Formula, Space group, System, Method, Remark, Result, lab value
TlBa2SbO6, "P4/mmm, #123", P4/mmm order with 67% unlike pairs, r2SCAN meta-GGA, -, V/N 15.1 Å³ per atom, -
HgAg4Ge2Te7, "Cc, #9", -, MACE-MPA-0+D3(BJ) (machine-learned potential), -, V/N 31.1 Å³ per atom, -
hafnium gallium carbide Hf3GaC, "Pm-3m, #221", -, HSE06 hybrid DFT, -, mean density of states in a window of roughly ±0.2 eV centred on EF 0.358 states/eV per atom, -
CsYbO2, R-3m, -, HSE06+BSE, -, n_BSE(589 nm) 2.027, -
Zn2PbSrO2S2, "P3m1, #156", -2.4% uniaxial strain along [11-20], rev-vdW-DF2, -, V/N 19.2 Å³ per atom, -
alpha-germanium selenide, "Pnma, #62", -0.75% uniaxial strain along [010], DD-RSH-CAM, -, calculated bandgap 1.25 eV, "unstrained GeSe (Pnma): band gap = 1.0 eV (single crystal, optical absorption)"
calcium palladium oxide CaPdO3, "P6_3/mmc, #194", at 4 GPa, mBJ, -, orientationally averaged effective hole mass (harmonic average) 2.470 m_e, -
MgNdPO, "R-3m, #166", -0.8% biaxial strain in the (11-20) plane, DFT (PBEsol), -, V/N 18.1 Å³ per atom, -
Sc4TiTe3, Pm-3m, -, HSE06 hybrid DFT, -, mean density of states in a window of roughly ±0.2 eV centred on EF 0.634 states/eV per atom; spin polarization near the Fermi level -4.24 %, -
intermetallic Co2PdNi6, "C2/m, #12", -, r2SCAN meta-GGA, -, mean density of states in a window of roughly ±0.2 eV centred on EF 1.010 states/eV per atom; spin polarization near the Fermi level -74.73 %; maximum site-projected spin moment 2.024 Bohr magnetons, -
helium (He), "P6_3/mmc, #194", -, HSE06+D3, -, calculated minimum direct energy gap 20.51 eV, -
InScBi, P4/nmm, -, vdW-DF2, without LO-TO splitting, highest optical phonon frequency at Γ 172 cm⁻¹, -
Ni3CoPd2Ir2Si4, "Fmm2, #42", +2.25% shear strain between [010] and [100], BLYP, -, mean density of states in a window of roughly ±0.4 eV centred on EF 0.521 states/eV per atom, -
intermetallic Rh2VAl, "Fm-3m, #225", -, MVS, -, net magnetization 0.46 μB per atom, -
HfV2SiC4, P3m1, at 8 GPa, r2SCAN meta-GGA, -, volume change -4.031 %, -
C2N2Te3, Pnma, -, r2SCAN+rVV10, -, a-axis length 10.17 angstrom; cell parameter along the b axis 14.62 angstrom; lattice constant c 4.758 angstrom; theoretical density 4.085 g/cm³; average distance from each atom to its closest neighbor 1.644 angstrom, -